At the r²SCAN level, hexagonal HfTe (P-6m2) shows a ρ of 10.88 g/cm^3, a ⟨d_NN⟩ of 2.893 Å, a length of lattice vector a of 3.746 Å, a unit-cell parameter c of 3.842 Å and an average Te-site bond length (6 nearest neighbors) of 2.893 Å.
At the PBEsol level, monoclinic ordered BaSn₀.₅Ge₀.₅F₆ (C2/m) shows an average Sn-site bond length (6 nearest neighbors) of 1.976 Å.
At the PBE+D3 level, SrLaGaO4 (I4mm) (-1.5% biaxial strain in the (110) plane) shows an average volume per atom of 13.2 A^3/atom.
According to PBEsol, monoclinic WSnO₅ (Pm) (+2.4% uniaxial strain along [001]) has an average volume per atom of 13.9 A^3/atom.
At the PET-MAD-S 1.6 (machine-learned potential) level, orthorhombic ordered Ga₀.₇₅Al₀.₂₅P₀.₇₅Sb₀.₂₅ (Pmm2) shows a bulk elastic modulus of 70 GPa.
At the revPBE level, SnGe (I-4m2) (+3.6% uniaxial strain along [110], other dimensions held) shows a density of states within about 0.2 eV of the Fermi energy of 0.486 states/eV per atom and a Fermi-surface average of v_F of 11.84 10⁵ m/s.
At the TPSS level, MoZrV2Si4 (Pmm2) shows a density of states within about 0.2 eV of the Fermi energy of 0.636 states/eV per atom.
As measured, Mg0.5Zn0.5O (alloy) has a band gap of 4.5 eV (film). At the AM05 level, rhombohedral ordered Mg₀.₅Zn₀.₅O (R3m) (-2.25% biaxial strain in the (10-10) plane) shows a calculated band gap of 1.77 eV.
According to PBE, monoclinic FeDy₂Si₂ (C2/m) has a ΔE_f of -0.70 eV atom⁻¹.
At the LDA level, monoclinic ordered AlP₀.₇₅As₀.₂₅ (Pm) (-0.75% biaxial strain in the (100) plane) shows a calculated minimum direct band gap of 1.310 eV.
According to LDA, Sn5SiC6 (P31m) has a ΔE_f of 0.68 eV atom⁻¹.
According to LDA, monoclinic Cd₆S₂SeTe₃ (Cm) has a ΔE_f of -0.47 eV atom⁻¹.
When unstrained CO2 (Pa-3) is measured, the volume is 14.82 Å³/atom (150 K, diffraction). According to PBE, α-cristobalite-like carbon dioxide (+0.5% uniaxial strain along [001]) has an average volume per atom of 7.9 A^3/atom.
According to PBE, cubic ordered Ge₀.₅Si₀.₅O₂ (F-43m) (remark: doubtful) has a hole conductivity effective mass (directional harmonic mean) of 1.742 m_0.
According to r²SCAN, tetragonal Ag₂BC₂ (I4/mmm) (remark: doubtful: it includes the strain energy of another functional's geometry) has a ΔE_f of 1.18 eV atom⁻¹.
At the MACE-MPA-0 (machine-learned potential) level, tetragonal RuVHf₂ (P4/mmm) shows an elastic constant C44 of 52.76 GPa, a Hill-averaged Poisson ratio of 0.306, a polycrystalline longitudinal elastic wave velocity v_l of 4.379 km s⁻¹, a polycrystalline transverse sound velocity of 2.316 km s⁻¹ and a Debye temperature (elastic) of 296.3 K.